Calculated properties

* alpha-Fe2O3: r²SCAN+U, averaged at 300 K mean hole effective mass mh* 1.81 m0
* trigonal Bi2Mg2Te5 (space group P-3m1): r²SCAN+rVV10, averaged at 300 K mean hole effective mass mh* 0.53 m0
* CrSeI (space group P42/mmc): r²SCAN, averaged at 300 K mean hole effective mass mh* 0.29 m0
* trigonal Cs2Tl2V2O7 (space group P-3m1): r²SCAN, averaged at 300 K mean hole effective mass mh* 0.74 m0
* rhombohedral Ba2AsI (space group R-3m): r²SCAN+rVV10, averaged at 300 K mean hole effective mass mh* 3.90 m0
* tetragonal AgReO4 (space group I41/a): r²SCAN, averaged at 300 K mean hole effective mass mh* 3.65 m0
* CdGeSiO5 (space group C2/c): a calculation of effective masses (r²SCAN on HSE06's structure, without spin-orbit coupling) mean hole effective mass mh* 3.83 m0, m*_DOS,e 0.33 m0, smallest principal value of the conduction-band effective mass tensor 0.29 m0, effective electron mass mn* in the direction of largest mass 0.38 m0, splitting between the lowest and next conduction bands at the conduction band minimum 3.14 eV, m*_DOS,h 7.38 m0
* trigonal Tl2O (space group P-3m1): a calculation of effective masses (r²SCAN on HSE06+D3's structure, without spin-orbit coupling) mean hole effective mass mh* 0.23 m0, m*_DOS,e 0.80 m0, smallest principal value of the conduction-band effective mass tensor 0.18 m0, effective electron mass mn* in the direction of largest mass 0.27 m0, splitting between the lowest and next conduction bands at the conduction band minimum 3.21 eV, m*_DOS,h 1.77 m0
* tetragonal Mg3ScO3N (space group P4/mmm): a calculation of effective masses (r²SCAN on HSE06's structure, without spin-orbit coupling) mean hole effective mass mh* 0.37 m0, m*_DOS,e 0.94 m0, smallest principal value of the conduction-band effective mass tensor 0.19 m0, splitting between the lowest and next conduction bands at the conduction band minimum 1.97 eV, m*_DOS,h 1.74 m0, minimum eigenvalue of the hole effective-mass tensor 0.24 m0
* tetragonal SrO2 (space group I4/mmm): r²SCAN, averaged at 300 K mean hole effective mass mh* 2.74 m0
* orthorhombic Rb2ZrO3 (space group Cmc21): r²SCAN, averaged at 300 K mean hole effective mass mh* 2.50 m0
* LaBi2TaO7 (space group Imma): r²SCAN, averaged at 300 K mean hole effective mass mh* 2.54 m0
* trigonal Sr2Pb2Al2O7 (space group P-3m1): a calculation of effective masses (r²SCAN on HSE06's structure, without spin-orbit coupling) mean hole effective mass mh* 2.20 m0, m*_DOS,e 0.80 m0, smallest principal value of the conduction-band effective mass tensor 0.43 m0, effective electron mass mn* in the direction of largest mass 0.76 m0, splitting between the lowest and next conduction bands at the conduction band minimum 2.01 eV, m*_DOS,h 3.60 m0
* SnSe (space group Pnma): a calculation of effective masses (r²SCAN on HSE06+D3's structure, without spin-orbit coupling) mean hole effective mass mh* 0.16 m0, m*_DOS,e 0.50 m0, smallest principal value of the conduction-band effective mass tensor 0.06 m0, effective electron mass mn* in the direction of largest mass 1.57 m0, splitting between the lowest and next conduction bands at the conduction band minimum 2.67 eV, m*_DOS,h 0.37 m0 [experiment: hole mass = 0.35 m_e (photoemission)]
* ThSeS (space group P42/mmc): a calculation of effective masses (r²SCAN on HSE06's structure, without spin-orbit coupling) mean hole effective mass mh* 0.65 m0, m*_DOS,e 1.77 m0, smallest principal value of the conduction-band effective mass tensor 0.88 m0, effective electron mass mn* in the direction of largest mass 0.91 m0, splitting between the lowest and next conduction bands at the conduction band minimum 0.00 eV, hole density-of-states effective mass (r2SCAN) 3.48 m0
* monoclinic BaCuSbSe3 (space group P21/m): a calculation of effective masses (r²SCAN on HSE06's structure, without spin-orbit coupling) mean hole effective mass mh* 1.50 m0, m*_DOS,e 0.74 m0, smallest principal value of the conduction-band effective mass tensor 0.15 m0, effective electron mass mn* in the direction of largest mass 6.06 m0, splitting between the lowest and next conduction bands at the conduction band minimum 0.70 eV, m*_DOS,h 4.51 m0
* NaHf2N3 (space group Cmcm): r²SCAN, averaged at 300 K mean hole effective mass mh* 0.354 m0
* trigonal CsAu3Te2 (space group P-3m1): r²SCAN+rVV10, averaged at 300 K mean hole effective mass mh* 1.13 m0
* orthorhombic KMnSb (space group Cmcm): r²SCAN+rVV10, averaged at 300 K mean hole effective mass mh* 0.58 m0
* monoclinic ordered BiI0.5Br0.5 (space group C2/m): r²SCAN+D4, averaged at 300 K mean hole effective mass mh* 0.71 m0
* rhombohedral MgGa2GeO6 (space group R3): a calculation of effective masses (r²SCAN on HSE06's structure, without spin-orbit coupling) mean hole effective mass mh* 2.84 m0, m*_DOS,e 0.30 m0, smallest principal value of the conduction-band effective mass tensor 0.30 m0, effective electron mass mn* in the direction of largest mass 0.30 m0, splitting between the lowest and next conduction bands at the conduction band minimum 3.85 eV, m*_DOS,h 8.47 m0
* BaCuInSe3 (space group Cmcm): r²SCAN, averaged at 300 K mean hole effective mass mh* 1.46 m0
* triclinic NaCaIBr2 (space group P-1): r²SCAN+rVV10, averaged at 300 K mean hole effective mass mh* 2.05 m0
* β-CsSnI3: r²SCAN, averaged at 300 K mean hole effective mass mh* 0.093 m0